{"formula": "Ga2OF4", "sg": "Cc", "xc": "DFT (PBEsol)", "density [g/cm3]": 5.11, "energy above the convex hull of competing phases [meV atom⁻¹]": 41}
{"formula": "Th2SCl2", "sg": "R-3m", "xc": "r2SCAN+rVV10", "density [g/cm3]": 7.20, "energy above the convex hull of competing phases [meV atom⁻¹]": 23, "cohesive energy (E_coh) [eV per atom]": 5.78, "electronic density of states at the Fermi level N(EF) [per eV per atom]": 0.34}
{"formula": "Dy9S8F11", "sg": "C2/m", "xc": "r2SCAN+rVV10 with independent particles and HSE06's gap, where absorption reaches 1 per μm", "remark": "0.44 eV above the gap", "absorption onset (α = 1 μm⁻¹) [eV]": 2.63}
{"formula": "Tl2NiMnO6", "sg": "R3", "xc": "r2SCAN+U", "density [g/cm3]": 9.18, "energy above the convex hull of competing phases [meV atom⁻¹]": 38}
{"formula": "Au2Bi3", "sg": "P63/mmc", "xc": "r2SCAN+rVV10", "cell volume per atom [Å3/atom]": 27.0}
{"formula": "Na4SrFe3(PO4)4", "sg": "Pm", "xc": "r2SCAN+U", "G-modulus [GPa]": 39, "Young's modulus of elasticity [GPa]": 101}
{"formula": "FeNbO4 (iron(III) niobate)", "sg": "C2/m", "xc": "r2SCAN+U", "highest magnetic moment on any atom [Bohr magnetons]": 3.93, "saturation magnetization [T]": 0.00, "magnetic energy difference ΔE = E_other − EFM (lowest-energy other order) [meV per magnetic atom]": -85.7}
{"formula": "As2Te2Se", "sg": "R-3m", "case": "carriers: electrons, per-atom: 0.02", "xc": "DFT (r2SCAN)", "r2SCAN superconducting transition temperature at a doping of 0.02 electrons per atom [K]": 2.7, "Tc (anisotropic, r2SCAN, 0.02 e⁻/atom doping) [K]": 2.5, "r2SCAN λep at 0.02 e⁻/atom doping": 0.65, "r2SCAN logarithmically averaged phonon energy ħω_log with 0.02 added electrons per atom [meV]": 8.8}
{"formula": "BeSiS3 (100)", "sg": "C222_1", "xc": "DFT (r2SCAN)", "E_surf [J m⁻²]": 0.32}
{"formula": "MgGeAs2 (magnesium germanium arsenide)", "sg": "Pna2_1", "xc": "DFT (r2SCAN)", "formation energy [eV per atom]": -0.35}
{"formula": "Be2GeO4 (112)", "sg": "I-4", "xc": "DFT (r2SCAN)", "E_surf [J m⁻²]": 1.42}
{"formula": "SnBi3As6", "sg": "R3m", "xc": "r2SCAN+rVV10", "G-modulus [GPa]": 18, "Young's modulus of elasticity [GPa]": 47}
{"formula": "1T-ZrS2", "sg": "P-3m1", "xc": "r2SCAN+rVV10", "formation energy [eV per atom]": -1.80, "observed": "formation enthalpy -135.3 kcal/mol (298 K)"}
{"formula": "RaNiO3", "sg": "R-3m", "xc": "r2SCAN+U", "density [g/cm3]": 8.24, "energy above the convex hull of competing phases [meV atom⁻¹]": 104}
{"formula": "K7Ba5Cu7O12", "sg": "Cm", "xc": "r2SCAN+U", "magnetization M [μB per atom]": 0.00}
{"formula": "Mg6Pd3Sn", "sg": "P-3m1", "xc": "DFT (r2SCAN)", "resistivity ρ at 300 K [micro-ohm cm]": 13.0}
{"formula": "Be2SnSiP4", "sg": "P-4m2", "case": "temperature: 300, grain: 20", "xc": "DFT (r2SCAN)", "highest principal lattice thermal conductivity (LTC) at 300 K from an r2SCAN phonon BTE calculation [W m⁻¹ K⁻¹]": 67.97, "mean κ_lat at 300 K with no phonon–isotope scattering (r2SCAN phonon BTE) [W m⁻¹ K⁻¹]": 57.61, "proportion of heat-carrying phonon scattering due to four-phonon interactions in an r2SCAN BTE calculation at 300 K [%]": 5.3, "Λ at κ_cum/κL = 0.5 (r2SCAN phonon BTE, 300 K) [nm]": 130.4, "BTE-calculated LTC along the a axis at 300 K using r2SCAN [W m⁻¹ K⁻¹]": 67.97, "lattice contribution to the thermal conductivity along b at 300 K (Boltzmann transport, r2SCAN meta-GGA) [W m⁻¹ K⁻¹]": 67.97}
{"formula": "CaIrO3-type Ga2O3", "sg": "Cmcm", "case": "no spin", "xc": "r2SCAN+U", "cell volume per atom [Å3/atom]": 9.2, "observed": "Ga2O3 (C2/m): volume 10.44 Å³/atom (273 K, diffraction)"}
{"formula": "CdPtTe2Cl2", "sg": "P-3m1", "xc": "hybrid DFT (HSE06)", "calculated VBM–CBM gap [eV]": 1.06}
{"formula": "CsAlSi7Te12", "sg": "P1", "case": "temperature: 300", "xc": "Boltzmann equation in r2SCAN", "average phonon linewidth-to-frequency ratio at 300 K from the Boltzmann transport equation with r2SCAN [%]": 8.34}
{"formula": "CsRu(CN)3", "sg": "P4bm", "xc": "r2SCAN+rVV10", "K0 [GPa]": 89}
{"formula": "cinnabar-type mercuric oxide", "xc": "r2SCAN+D4", "cell volume per atom [Å3/atom]": 16.4, "observed": "HgO (Imm2): volume 16.13 Å³/atom (diffraction)"}
{"formula": "SmMn2O5", "sg": "Pbam", "xc": "r2SCAN+U", "density [g/cm3]": 6.22, "energy above the convex hull of competing phases [meV atom⁻¹]": -82, "observed": "density 6.25 g/cm³ (X-ray)"}
{"formula": "Y2Cu3Zn14 (01-11)", "sg": "R-3m", "xc": "DFT (r2SCAN)", "E_surf [J m⁻²]": 1.40}